alpha-GeTe, under biaxial strain of -0.75% in the (0001) plane
functional: PBEsol
volume: 26 Å³/atom
experimental value: unstrained GeTe (Fm-3m): volume 27.27 Å³/atom (diffraction)

hexagonal-diamond Ge [P63/mmc]
functional: PET-OMat-S (machine-learned potential)
volume: 24 Å³/atom
experimental value: Ge (Fd-3m): volume 22.64 Å³/atom (298 K, diffraction)

ZrTi2N3 [I4/mmm], under biaxial strain of +1% in the (001) plane
functional: PBEsol
volume: 10 Å³/atom

fluorite-type Al2Cu [Fm-3m], under 10 GPa pressure
functional: PET-OMat-S (machine-learned potential)
volume: 15 Å³/atom
experimental value: Al2Cu (I4/mcm) at ambient pressure: volume 14.96 Å³/atom (diffraction)

CuAg7O4 [R-3m], under biaxial strain of -1% in the (10-10) plane
functional: BLYP+D3(BJ)
volume: 17 Å³/atom

TaZn2 [Fd-3m]
functional: optB88-vdW
volume: 15 Å³/atom

Ta2NbCo9 [P4/mmm]
functional: PBE
volume: 12 Å³/atom

TiWO5 [Amm2]
functional: CHGNet 0.3.0 (machine-learned potential)
volume: 13 Å³/atom

Pt3NiGeSi3 [Pm], +1% uniaxial strain along [001]
functional: PET-OMat-S (machine-learned potential)
volume: 15 Å³/atom

Hf2TiN3 [P-3m1]
functional: PET-OMAD-S (machine-learned potential)
volume: 11 Å³/atom

LaNbO4 [P-4m2], under 8 GPa pressure
functional: MACE-MPA-0 (machine-learned potential)
remark: doubtful
volume: 12 Å³/atom
experimental value: LaNbO4 (C2/c) at ambient pressure: volume 13.85 Å³/atom (diffraction)

W2S3Se [P3m1]
functional: GFN1-xTB (tight binding)
volume: 17 Å³/atom

MoV3O8 [Cm]
functional: vdW-DF-C09
volume: 11 Å³/atom

MgCdZnO3 [P3m1]
functional: SevenNet-0 (machine-learned potential)
volume: 11 Å³/atom

HfOS [P213]
functional: LDA
volume: 14 Å³/atom

BaPbNb2O6 [P4/mmm]
functional: PBE
volume: 14 Å³/atom

rocksalt SnSe [Fm-3m]
functional: PET-MAD-S 1.6 (machine-learned potential)
volume: 27 Å³/atom
experimental value: volume 27.27 Å³/atom (diffraction)

InGa2Al3N6 [Cm]
functional: PET-MAD-S 1.6 (machine-learned potential)
volume: 12 Å³/atom

K6CSe [R-3m]
functional: AM05
volume: 42 Å³/atom

h-BN [P63/mmc], under 1.5 GPa pressure
functional: LDA
volume: 8 Å³/atom
experimental value: BN (P63/mmc) at ambient pressure: volume 9.04 Å³/atom (diffraction)

GaAlP2 [P3m1], ordered, space group P3m1, 38% unlike pairs
functional: PBE
volume: 21 Å³/atom

B3 AlSb
functional: LDA
volume: 29 Å³/atom
experimental value: volume 28.86 Å³/atom (diffraction)

Ge2HfTiO6 [Amm2]
functional: MACE-MPA-0 (machine-learned potential)
volume: 13 Å³/atom

Cs2Tl2Br3Cl3 [Fmm2], uniaxial strain ε = -0.8% along [010]
functional: PBEsol
volume: 36 Å³/atom

Na3LiS4 [P3m1], +1% biaxial strain in the (0001) plane
functional: PBEsol
volume: 21 Å³/atom

Pb3SiSe [P3m1]
functional: PET-OMat-S (machine-learned potential)
volume: 31 Å³/atom

Cu2O [Pn-3m]
functional: PBEsol
volume: 13 Å³/atom
experimental value: volume 12.97 Å³/atom (diffraction)

LuRe6Sn6 [P6/mmm]
functional: PET-OMat-S (machine-learned potential)
volume: 19 Å³/atom

Ti2CN [P4/mmm], under 8 GPa pressure
functional: PBE
volume: 10 Å³/atom

Ga6AlP3As4 [R3m], under biaxial strain of +1% in the (0001) plane
functional: PBEsol
volume: 22 Å³/atom

InGaO3 [R-3], under biaxial strain of +1.2% in the (0001) plane
functional: PET-MAD-S 1.6 (machine-learned potential)
volume: 11 Å³/atom
experimental value: unstrained InGaO3 (P63/mmc): volume 11.42 Å³/atom (diffraction)

Cu2InGaO4 [C2/m], uniaxial strain ε = -2% along [001]
functional: PET-OMAD-S (machine-learned potential)
volume: 12 Å³/atom